Calculated properties

Calculations on half-Heusler MgPdSb (F-43m) with DFT-PBEsol yield a density of states within about 0.4 eV of the Fermi level of 0.396 states/eV per atom.
Calculations on orthorhombic NbPdSi (Pnma) with LAK yield a density of states within about 0.4 eV of the Fermi level of 0.515 states/eV per atom.
Calculations on Ga substituting for Cu in cubic CaCu<sub>3</sub>Ir<sub>4</sub>O<sub>12</sub> (Im-3) (substituted fraction x = 1/6) with r2SCAN+rVV10 yield a density of states within about 0.4 eV of the Fermi level of 0.517 states/eV per atom.
With hybrid DFT (HSE06), we obtain for H substituting for O (site 1 of 2) in 6H-barium ruthenium trioxide (substituted fraction x = 1/18) a density of states within about 0.4 eV of the Fermi level of 0.273 states/eV per atom.
With HSE12, we obtain for Nb3Mo2 (I4/mmm) a density of states within about 0.4 eV of the Fermi level of 0.673 states/eV per atom.
Calculations on monoclinic Nb<sub>2</sub>WSeS<sub>5</sub> (Cm) with r2SCAN+D3(BJ) yield a density of states within about 0.4 eV of the Fermi level of 0.320 states/eV per atom.
Calculations on a neutral Cu interstitial in orthorhombic K<sub>2</sub>CuPbN<sub>6</sub>O<sub>12</sub> (Fmmm) (simulation box of 44 atoms) with hybrid DFT (HSE06) (remark: doubtful: the run may have ended in a false, metastable or unconverged electronic or spin state) yield a density of states within about 0.4 eV of the Fermi level of 0.060 states/eV per atom, a spin polarisation near the Fermi level of -99.98 % and a largest spin moment on one atom of 0.355 μB.
With SOGGA, we obtain for neutral N in an interstitial position in tetragonal Ca<sub>3</sub>LaSn<sub>12</sub> (P4/mmm) (simulation box of 32 atoms) a density of states within about 0.4 eV of the Fermi level of 0.454 states/eV per atom.
With hybrid DFT (HSE06), we obtain for the neutral N vacancy (site 1 of 5) in trigonal In<sub>8</sub>N<sub>5</sub>As<sub>3</sub> (P3m1) (simulation box of 48 atoms) a density of states within about 0.4 eV of the Fermi level of 0.115 states/eV per atom.
Calculations on a neutral B vacancy in Fe4Co3NiB4 (Amm2) (36-atom cell) with hybrid DFT (HSE06) (remark: doubtful: the cells may be in different spin or electronic states, so their differences needn't come from the stated change) yield a density of states within about 0.4 eV of the Fermi level of 0.255 states/eV per atom, a spin polarisation near the Fermi level of -19.60 %, a net spin moment of the cell of 48.18 μB and a largest spin moment on one atom of 3.040 μB.
With hybrid DFT (HSE06), we obtain for Cd substituting for In in D019 Ni<sub>3</sub>In (substituted fraction x = 1/6) a density of states within about 0.4 eV of the Fermi level of 0.265 states/eV per atom, a spin polarisation near the Fermi level of -12.93 % and a largest spin moment on one atom of 0.802 μB.
Calculations on the neutral Ta vacancy (3-fold site) in rhombohedral Hf<sub>2</sub>Ta<sub>2</sub>C<sub>3</sub> (R3m) (simulation box of 28 atoms) with MVS (remark: doubtful: the average over energy may be far from the value at the Fermi level itself, and can even change the other way) yield a density of states within about 0.4 eV of the Fermi level of 0.343 states/eV per atom.
Calculations on TaCo2Al (Fm-3m) with OFR2 yield a density of states within about 0.4 eV of the Fermi level of 0.260 states/eV per atom, a spin polarisation near the Fermi level of 79.91 % and a largest spin moment on one atom of 1.056 μB. In the lab, TaCo2Al (Fm-3m) shows an ordered moment of 0.75 μB (for Co).
With DFT (LDA), we obtain for Pt substituting for Au in L10 AuCu (P4/mmm) (1 in 16) a density of states within about 0.4 eV of the Fermi level of 0.278 states/eV per atom.
Calculations on Pb substituting for Mo in MoN (P3m1) (1 in 18) with DFT-PBEsol yield a density of states within about 0.4 eV of the Fermi level of 0.524 states/eV per atom.
Calculations on a neutral W-on-Nb antisite in NbWCo4 (P-3m1) (36-atom cell) with r2SCAN+rVV10 yield a density of states within about 0.4 eV of the Fermi level of 1.405 states/eV per atom.
With HISS, we obtain for Cl substituting for Te (site 1 of 6) in TiMo3Se2Te6 (P3m1) (1 in 18) (remark: doubtful: a missing or small moment may come from starting with too little spin, or none) a density of states within about 0.4 eV of the Fermi level of 0.262 states/eV per atom.
With r2SCAN+SOC, we obtain for Ag substituting for Pt in cubic SrCa<sub>3</sub>Pt (Pm-3m) (12.5% Ag substitution) a density of states within about 0.4 eV of the Fermi level of 0.695 states/eV per atom.
Calculations on a Cd atom occupying an In lattice site (Cd_In) in InCu4Dy (F-43m, #216) (on 1 of 4 sublattice sites) with HSEsol yield a density of states within about 0.4 eV of the Fermi level of 0.242 states/eV per atom, a spin polarisation near the Fermi level of -5.78 %, a net spin moment of the cell of 20.26 μB and a largest spin moment on one atom of 5.041 μB.
With DFT (r2SCAN), we obtain for tetragonal Hf<sub>4</sub>CuS<sub>8</sub> (I-4m2) a density of states within about 0.4 eV of the Fermi level of 0.287 states/eV per atom.
Calculations on P substituting for Se in rhombohedral In<sub>3</sub>Se (R-3m) (substituted fraction x = 1/7) with PBEsol+D3(BJ) yield a density of states within about 0.4 eV of the Fermi level of 0.393 states/eV per atom.
With DFT-PBEsol, we obtain for a neutral Sn vacancy in Hf5AlSn2 (C2/c) (32-atom cell) a density of states within about 0.4 eV of the Fermi level of 0.891 states/eV per atom.
Calculations on trigonal La<sub>3</sub>PSe<sub>2</sub> (P-3m1) with hybrid DFT (HSE06) yield a density of states within about 0.4 eV of the Fermi level of 0.418 states/eV per atom.
With r2SCAN+rVV10, we obtain for orthorhombic V<sub>3</sub>Cr<sub>3</sub>Mn<sub>2</sub> (Pmmm) a density of states within about 0.4 eV of the Fermi level of 0.545 states/eV per atom.
With r2SCAN+rVV10, we obtain for the neutral Se vacancy (next to 3 Ta) in trigonal TaWS<sub>2</sub>Se<sub>2</sub> (P3m1) (simulation box of 24 atoms) a density of states within about 0.4 eV of the Fermi level of 0.189 states/eV per atom.
Calculations on Ag substituting for Cu in LiCu2Si (Fm-3m) (1 in 16) with hybrid DFT (HSE06) yield a density of states within about 0.4 eV of the Fermi level of 0.185 states/eV per atom.
Calculations on a substitutional Al impurity in hcp nickel (P6<sub>3</sub>/mmc) (substituted fraction x = 1/36) with DFT-PBEsol yield a density of states within about 0.4 eV of the Fermi level of 1.572 states/eV per atom, a spin polarisation near the Fermi level of -65.87 % and a largest spin moment on one atom of 0.682 μB.
With N12, we obtain for hexagonal V<sub>3</sub>MoN<sub>4</sub> (P-6m2) a density of states within about 0.4 eV of the Fermi level of 0.367 states/eV per atom.
With DFT-PBEsol, we obtain for Li substituting for Si (9-fold site) in trigonal diplatinum silicide (P31m) (substituted fraction x = 1/9) a density of states within about 0.4 eV of the Fermi level of 0.334 states/eV per atom.
With DFT (r2SCAN), we obtain for neutral antisite Cu on the Ag sublattice in trigonal AuAgCuIn (P3m1) (simulation box of 36 atoms) a density of states within about 0.4 eV of the Fermi level of 0.270 states/eV per atom.
With r2SCAN-L, we obtain for the neutral Cr vacancy in cubic V<sub>6</sub>CrGe (Pm-3) (simulation box of 32 atoms) a density of states within about 0.4 eV of the Fermi level of 1.018 states/eV per atom.
Calculations on Nb10Ga6C (P-31m) with DFT (r2SCAN) yield a density of states within about 0.4 eV of the Fermi level of 0.533 states/eV per atom.